Compound	Symmetry	System	Method	Remark	Result	measured
AgAu3Hg4SeS3	P1	-	DFT-PBEsol	-	mean atomic volume 24 Å³/atom	-
Ca3Ag2Zn	P4/mmm	-	r2SCAN+SOC	-	calculated energy gap 0.0 eV	-
V2Ir3Pt3	P-6m2	neutral antisite Ir on the vanadium sublattice (Ir_V) (site 2 of 2), 24-atom simulation cell, with respect to the elemental phases	DFT-PBEsol	-	E_form 2.6 eV	-
Cs2SnF6 (cesium hexafluorostannate)	Fm-3m	-	vdW-DF3-opt1	-	G_Hill 6.82 GPa; isotropic Young's modulus in the Voigt–Reuss–Hill (VRH) scheme 18.25 GPa; c11 27.09 GPa; c12 14.61 GPa	-
SrPdAg4	F-43m	Y at the Sr position (Y_Sr), on 1 of 4 sublattice sites	DFT-r2SCAN	doubtful: the average over energy may be far from the value at the Fermi level itself, and can even change the other way	DOS within ~0.4 eV of EF 0.318 states/eV per atom	-
Ag2PdCoF6 (110)	P-1	12.8 Å thick film	DFT-HSE06	-	max. atomic spin moment ms 3.260 μB	-
Be6NiZn (11-20)	R-3m	9.2 Å thick film	DFT-HSE06	-	work function 5.1 eV	-
K2MoO3S	P-1	P substituting for S, 1 in 4	DD-RSH-CAM	-	calculated energy of the lowest unoccupied state relative to the highest occupied state 3.217 eV; net spin magnetic moment per cell 1 μB; max. atomic spin moment ms 0.453 μB	-
Co2Cu5	Immm	-	DFT-r2SCAN	doubtful	mean atomic volume 11 Å³/atom	-
YRu6P4	P-6m2	-	DFT-r2SCAN	-	cell length a 6.902 Å; length of lattice vector c 3.714 Å	-
MgCdZnSe3 (010)	Imm2	6.2 Å thick film	DFT-HSE06	-	calculated smallest direct gap 2.743 eV	-
TiCoPtAl	I-4m2	-	HISS	doubtful: the average over energy may be far from the value at the Fermi level itself, and can even change the other way	DOS within ~0.4 eV of EF 0.095 states/eV per atom	-
Hf4InGa	P4/mcc	neutral antisite Hf on the Ga sublattice (Hf_Ga), calculated in a cell of 24 atoms	HISS	-	DOS within ~0.4 eV of EF 0.509 states/eV per atom	-
AgBi2O3F	P21/m	-	DFT-PBEsol	without LO-TO splitting	highest phonon wavenumber at q = 0 (without LO–TO splitting) 541 cm⁻¹	-
Sc7As2Te2	Imm2	neutral Sc vacancy (V_Sc) (5-fold site), 33-atom simulation cell, with respect to the elemental phases	DFT-HSE06	doubtful: it includes the strain energy of another functional's geometry	E_form 1.6 eV	-
LaInO	P4/nmm	-	N12	-	DOS within ~0.4 eV of EF 0.442 states/eV per atom	-
PdIn2	-	(111) slab, ~7 Å thick, outermost In replaced by Al	OFR2	doubtful	DOS within ~0.2 eV of EF 0.418 states/eV per atom	-
YNi3Ga2	P6/mmm	Ca at the Y position (Ca_Y) (6-fold site), on 1 of 6 sublattice sites	DFT-r2SCAN	-	substitution energy 0.5 eV	-
CdS (cadmium sulphide)	P42/mnm	-	DFT-PBEsol	-	calculated smallest direct gap 1.181 eV	CdS (P63mc): band gap = 2.42 eV
Al4P2AsSb	Amm2	neutral As vacancy, 32-atom cell	HSEsol	-	calculated widest DOS gap near the Fermi level EF 0.318 eV; calculated energy of the lowest unoccupied state relative to the highest occupied state 0.318 eV; net spin magnetic moment per cell 0.997 μB; max. atomic spin moment ms 0.063 μB	-
AgCuAl2Te4	I-4	S substituting for Te, 1 in 16	DFT (LDA)	doubtful: it includes the strain energy of another functional's geometry	substitution energy -0.8 eV	-
Ca2Pd4InSb3	P-4m2	neutral Sb vacancy (V_Sb) (4-fold site), calculated in a cell of 30 atoms	HISS	-	DOS within ~0.4 eV of EF 0.398 states/eV per atom	-
Pd7SnSb2	Fmmm	Ge at the Sb position (Ge_Sb), on 1 of 6 sublattice sites	DFT-r2SCAN	-	cell length a 5.686 Å; b 5.686 Å; length of lattice vector c 21.84 Å; mean distance between the dopant and its 8 nearest neighbours 2.545 Å; ΔV_atom/V_atom -1.578 %	-
Ba2SbSnP (100)	P21/m	7.4 Å thick film	GW (G₀W₀@r2SCAN)	-	calculated smallest direct gap 1.581 eV	-